Calculated properties

compound	symmetry	case	theory	remark	result	lab value
alpha-zinc orthovanadate	-	-	r2SCAN	-	density 4.91 g cm⁻³; decomposition energy (negative if stable) 0 meV/atom; cohesive energy E<sub>c</sub> 4.96 eV per atom	density 5000 kg/m³
Rb<sub>3</sub>AlO<sub>3</sub> (rubidium aluminum oxide)	C2/m	-	HSE06	-	calculated E<sub>g</sub> 4.29 eV	-
CaIr<sub>3</sub>Si<sub>2</sub> (calcium iridium silicide)	Imma	-	r2SCAN	-	formation energy from the elements -0.88 eV per atom	-
Pt<sub>3</sub>Pb<sub>2</sub>Se<sub>2</sub> (platinum lead selenide)	R-3m	-	r²SCAN+rVV10	-	net magnetic moment μ 0.00 μB per atom	-
ZrFe<sub>5</sub>Si<sub>3</sub> (zirconium iron silicide)	P2<sub>1</sub>/m	(20-1) face	r2SCAN	-	surface energy σ 2.20 J m⁻²	-
TiAl3-type Pt<sub>3</sub>V	-	-	r2SCAN	-	maximum on-site magnetic moment 1.37 Bohr magnetons; saturation magnetization 0.00 T; absolute spin polarisation at the Fermi level 0.00 %; FM stabilisation energy against the most favourable competing order -21 meV per magnetic atom	saturation moment per atom 0.025 μB (4.2 K, high-field magnetization to 150 kOe); Pt3V (phase not stated): ordered moment 1 μB (for V, 1.7 K, atomically ordered)
BaDy<sub>2</sub>NiO<sub>5</sub> (barium dysprosium nickel oxide)	Immm	-	HSE06	4f moments left out	maximum on-site magnetic moment 1.62 Bohr magnetons; saturation magnetization 0.00 T; FM stabilisation energy against the most favourable competing order -57 meV per magnetic atom	-
Sr2Cu(SeO3)2Cl2	P21/c	-	HSE06	-	calculated E<sub>g</sub> 3.69 eV	-
MnCuGa intermetallic	Imma	-	r2SCAN	-	B<sub>0</sub> 112 GPa	-
Na<sub>2</sub>CuAs (sodium copper arsenide)	Cmcm	-	r²SCAN+rVV10	-	atomic volume 20.4 Å³/atom	-
Ta<sub>5</sub>Ge<sub>3</sub> (tantalum germanide)	I4/mcm	-	the RPA on the bulk modulus (on r²SCAN's orbitals)	-	B<sub>0</sub> (RPA) 214 GPa	-
BaAl<sub>4</sub>S<sub>7</sub> (barium aluminum sulfide)	Pmn2<sub>1</sub>	-	diffusion Monte Carlo on cohesion (with LDA's fixed nodes, against r²SCAN+rVV10)	-	ΔE<sub>coh</sub> (DMC − DFT) -0.17 eV per atom	-
CF<sub>5</sub>NS<sub>2</sub>	P-1	-	r²SCAN+rVV10	-	elastic shear modulus 6 GPa; Young's modulus (Y) 16 GPa	-
stannite copper zinc germanium sulfide	I-42m	-	AFQMC on cohesion (with the RPA's size correction)	-	auxiliary-field QMC cohesive energy E<sub>coh</sub> 3.69 eV per atom; fraction of the cohesive energy due to electron correlation 48 %	-
CaSb2Te4	R-3m	-	r²SCAN+rVV10	-	formation energy from the elements -0.60 eV per atom	-
beta-carbon nitride	-	-	diffusion Monte Carlo on cohesion (with LDA's fixed nodes, against r²SCAN)	-	ΔE<sub>coh</sub> (DMC − DFT) 0.01 eV per atom	-
Mn<sub>2</sub>VGa intermetallic	Fm-3m	(110) face	r2SCAN	-	surface energy σ 1.70 J m⁻²	-
Ca5Al2Bi6	Pbam	-	r²SCAN+rVV10	-	formation energy from the elements -0.76 eV per atom	-
LaMg<sub>2</sub>Ni intermetallic	Cmcm	(130) face, NM calculation	r²SCAN+rVV10	-	work function φ 3.31 eV	-
fluorite protactinium dioxide	-	-	r2SCAN	-	elastic shear modulus 111 GPa; Young's modulus (Y) 284 GPa	-
MoZn<sub>7</sub> intermetallic	Fm-3m	-	r2SCAN	-	density 8.02 g cm⁻³; decomposition energy (negative if stable) 23 meV/atom; cohesive energy E<sub>c</sub> 2.00 eV per atom; density of states at the Fermi level 0.27 per eV per atom	-
manganese titanate	Pnma	transition: Néel	HSE06 fit to orders	-	mean-field Néel temperature T_N from HSE06 energy mapping 59 K; paramagnetic Curie temperature θ<sub>p</sub> by energy-mapping analysis with HSE06 -125 K	MnTiO3 (MnTiO3 II (corundum structure)): Curie-Weiss temperature -175 K (powder, magnetic susceptibility)
CsO<sub>8</sub>P<sub>2</sub>Ta	P-3m1	-	r2SCAN	-	formation energy from the elements -2.68 eV per atom	-
Rh3Zn5	Cmmm	-	r2SCAN	-	atomic volume 13.4 Å³/atom	-
AsSbSe<sub>2</sub>Te	R3m	-	HSE06	-	calculated E<sub>g</sub> 0.70 eV	-
La4In	I4/m	(001) surface	r2SCAN	-	surface energy σ 0.80 J m⁻²	-
Fe<sub>6</sub>Co intermetallic	R-3m	(11-23) face	r2SCAN	-	surface energy σ 2.74 J m⁻²	-
MgTeO4	P21/c	-	r2SCAN	-	calculated E<sub>g</sub> 2.18 eV	-
NaTl<sub>2</sub>InF<sub>6</sub> (sodium thallium indium fluoride)	Fm-3m	-	r2SCAN	-	net magnetic moment μ 0.00 μB per atom	-
MgCN2	R-3m	-	a learned potential, quasi-harmonic to first order, on a structure that the potential relaxed and DFT didn't	-	average linear thermal expansion coefficient at 300 K (machine-learning potential) 10.7 10⁻⁶/K; average coefficient of linear thermal expansion between 300 and 1000 K from a machine-learned interatomic potential 12.5 10⁻⁶/K; thermodynamic Grüneisen parameter at 300 K computed with a machine-learned interatomic potential 1.23; α<sub>V</sub> K<sub>T</sub> (300 K, ML potential) 3.01 MPa/K; linear thermal expansion coefficient along the a axis at 300 K from a machine-learning potential 15.0 10⁻⁶/K; MLIP-predicted axial thermal expansion coefficient α<sub>b</sub> at 300 K 15.0 10⁻⁶/K	-
trirutile Cr<sub>2</sub>O<sub>6</sub>W	-	-	HSE06	-	formation energy from the elements -2.25 eV per atom	-
Ba<sub>2</sub>VO<sub>4</sub> (barium vanadium oxide)	P2<sub>1</sub>/c	-	r2SCAN	-	calculated E<sub>g</sub> 0.58 eV	-